formula, space group, case, functional, remark, highest Γ-point phonon frequency [cm⁻¹], experiment
InAlS2, C2/c, -, MACE-MPA-0 (machine-learned potential), without LO-TO splitting, 457, -
rhombohedral ordered InSe₀.₇₅S₀.₂₅, "R3m, No. 160", -0.5% [112̄0] uniaxial strain, rVV10, without LO-TO splitting, 247, -
monoclinic Mg2 Pb1 S2 Se2 Sn1, "Cm, No. 8", -2% [001] uniaxial strain, r²SCAN, without LO-TO splitting, 333, -
orthorhombic Si1 Te1, "Cmc2₁, No. 36", under biaxial strain of -3% in the (010) plane, HSE06+D3(BJ), without LO-TO splitting, 565, -
monoclinic Ru1 Sc5, "C2/m, No. 12", -, PBEsol, without LO-TO splitting, 268, -
orthorhombic Cu2 Mg1 S2 Se2 Si1, "Fmm2, No. 42", -, SevenNet-0 (machine-learned potential), without LO-TO splitting, 419, -
tetragonal Cd1 Hg2 Mg1 Se4, "I4̄2m, No. 121", +1.6% [100] uniaxial strain, LDA, without LO-TO splitting, 289, -
rhombohedral Ge1 Sb2 Te4, "R3m, No. 160", under biaxial strain of -2% in the (0001) plane, rVV10, without LO-TO splitting, 180, "Ge1 Sb2 Te4 (alloy, R-3m): highest zone-centre phonon 172.5 cm⁻¹ (film, Raman scattering at 633 nm)"
tetragonal Ba2 Cl2 F1 H1, "P4̄m2, No. 115", -, HSE12, without LO-TO splitting, 842, -
Ag3TaSe4, P-43m, -, PBEsol, without LO-TO splitting, 250, -
Mg4Se3Te, Cm, -, PBEsol, without LO-TO splitting, 303, -
trigonal Al2 S1 Se3 Tl2, "P3m1, No. 156", -, HSEsol, without LO-TO splitting, 405, -
beta-BeO, -, under biaxial strain of +2.4% in the (100) plane, r²SCAN, without LO-TO splitting, 955, "unstrained BeO (bromellite, P63mc): highest zone-centre phonon 1097 cm⁻¹ (Raman)"
rhombohedral Mg1 Pb2 Sn1 Te4, "R3m, No. 160", under biaxial strain of +1% in the (112̄0) plane, PBEsol, without LO-TO splitting, 197, -
hexagonal Ba2 Cl6 Sr1, "P6̄2m, No. 189", strained +3% in shear between [11̄00] and [0001], r2SCAN+D3(BJ)-ATM, without LO-TO splitting, 234, -
hexagonal Lu1 N2 Ta1, "P6₃/mmc, No. 194", -, HISS, without LO-TO splitting, 719, -
orthorhombic B1 Co1, "Pnma, No. 62", under biaxial strain of +3% in the (010) plane, HSE06, without LO-TO splitting, 768, -
orthorhombic ordered Hf₀.₂Zr₀.₈, "Immm, No. 71", -, HSE06, "doubtful: the cells may differ in a second way, such as a distortion that only some of them made, so their differences needn't come from the stated change; without LO-TO splitting", 179, -
orthorhombic ordered Mg₀.₅Zn₀.₅Te, "Pmc2₁, No. 26", "+2.4% biaxial strain in (100), no Poisson relaxation", PBEsol, without LO-TO splitting, 241, -
cubic Ag1 Al1 Ir1 Mg1, "F4̄3m, No. 216", -, r²SCAN, without LO-TO splitting, 311, -
tetragonal ordered Mg₀.₆Hg₀.₄Se, "I4̄m2, No. 119", -, PET-MAD-S 1.6 (machine-learned potential), without LO-TO splitting, 315, -
orthorhombic Cu1 Ni2 Ta1, "Pmmm, No. 47", -, r²SCAN, without LO-TO splitting, 248, -
rhombohedral Cs2 K2 Sb2 Zn1, "R3̄m, No. 166", -, SOGGA, without LO-TO splitting, 280, -
rhombohedral Cd1 Pb3 S1 Te3, "R3m, No. 160", -, PBEsol, without LO-TO splitting, 187, -
tetragonal Cd1 P1 Pt5, "P4/mmm, No. 123", -, r²SCAN, without LO-TO splitting, 323, -
chalcostibite CuSbS2, Pnma, -1.6% uniaxial strain along [010], MACE-MPA-0 (machine-learned potential), without LO-TO splitting, 303, "CuSbS2 (chalcostibite, Pnma): highest zone-centre phonon 335 cm⁻¹ (film, Raman)"
La2Au3Si, Pmm2, -, PBEsol, without LO-TO splitting, 312, -
orthorhombic Ga1 K1 S3, "Cmc2₁, No. 36", -, PBEsol, without LO-TO splitting, 448, -
rhombohedral As1 S3 Sc1, "R3c, No. 161", -, PBEsol, without LO-TO splitting, 357, -
tetragonal Ag1 Cd1 Na1 Si1 Te4, "I4̄, No. 82", -, PBEsol, without LO-TO splitting, 346, -
tetragonal Ru1 Sn2, "I4/mcm, No. 140", under biaxial strain of -2% in the (110) plane, PBEsol, without LO-TO splitting, 253, -
D022 TaPt3, I4/mmm, -, HSE06, without LO-TO splitting, 175, -